Within r2SCAN, LiLa4Cd3 in I4/mmm is found to have a plasma frequency of 3.16 eV, a rms Fermi velocity of 3.56 ×10⁵ m/s, a resistivity times mean free path of 19.5 ×10⁻¹⁶ Ω m², a lowest plasma frequency of 3.13 eV, a highest plasma frequency of 3.21 eV and a resistivity times mean free path along best axis of 19.0 ×10⁻¹⁶ Ω m².
Within r2SCAN shifted to the HSE06 gap, Rb2ZnPu3O12 in R-3m is found to have a calculated onset above band gap of 0.04 eV, an onset of direct absorption at 10 per μm of 2.70 eV, a direct absorption at 589 nm of 0.00 per μm and an efficiency of an ideal solar cell 0.5 μm thick by direct absorption of 8.6 %.
Within r2SCAN, HfRh2Pt8 in C2/m is found to have a site moments (Rh) of 0.59 μB.
La2O2(O2) in C2/m was studied in r2SCAN, where its electron density of states mass equals 2.9 m_e, its effective density of conduction states at 300 K equals 1.3e+20 per cm³, its distance to the next conduction band equals 0.53 eV, its hole mass equals 3.4 m_e, its hole density of states mass equals 5.8 m_e and its effective density of valence states at 300 K equals 3.5e+20 per cm³.
Hf2Ni2Be15 in R-3m was studied in r2SCAN, where its mean Bader basin volume (Hf) equals 14.1 Å³, its mean Bader basin volume (Ni) equals 24.2 Å³ and its mean Bader basin volume (Be) equals 4.3 Å³.
Rb2KScH6 in Fm-3m was studied in r2SCAN, where its distance to the next valence band equals 0.00 eV.
Within r2SCAN, Heusler Ni2NbGa in Fm-3m is found to have an absorption of a small sphere in water (400 to 700 nm) of 8.1 μm²/μm³ and an absorption of a small sphere in water (700 to 1350 nm) of 5.7 μm²/μm³.
post-perovskite MgGeO3 in Cmcm was studied in HSE06, where its calculated least direct gap equals 4.75 eV and its calculated band gap with spin-orbit coupling equals 4.73 eV. When MgGeO3 (Pbca) is measured, the optical gap is 5.68 eV (polycrystal, 295 K, diffuse reflectance).
Within r2SCAN shifted to the HSE06 gap, Ce3GeO8 in I-42m is found to have a refractive index at long wavelengths of 2.30, an electronic permittivity of 5.28, a refractive index at 589 nm of 2.43, a birefringence at long wavelengths of 0.012, a birefringence at 589 nm of 0.021 and a Abbe number of 11.
Within r2SCAN, HfNi4Ru in F-43m is found to have a formation energy of -0.27 eV/atom.
K3TiS3 in C2/m was studied in r2SCAN+rVV10, where its energy above hull equals 6 meV/atom, its cohesive energy equals 3.93 eV/atom and its density equals 2.20 g/cm³.
Within r2SCAN+rVV10, Bi2Te3 in C2/m is found to have a formation energy of -0.24 eV/atom. Experiment gives Bi2Te3 (R-3m) a formation enthalpy of -77.4 kJ/mol (298 K).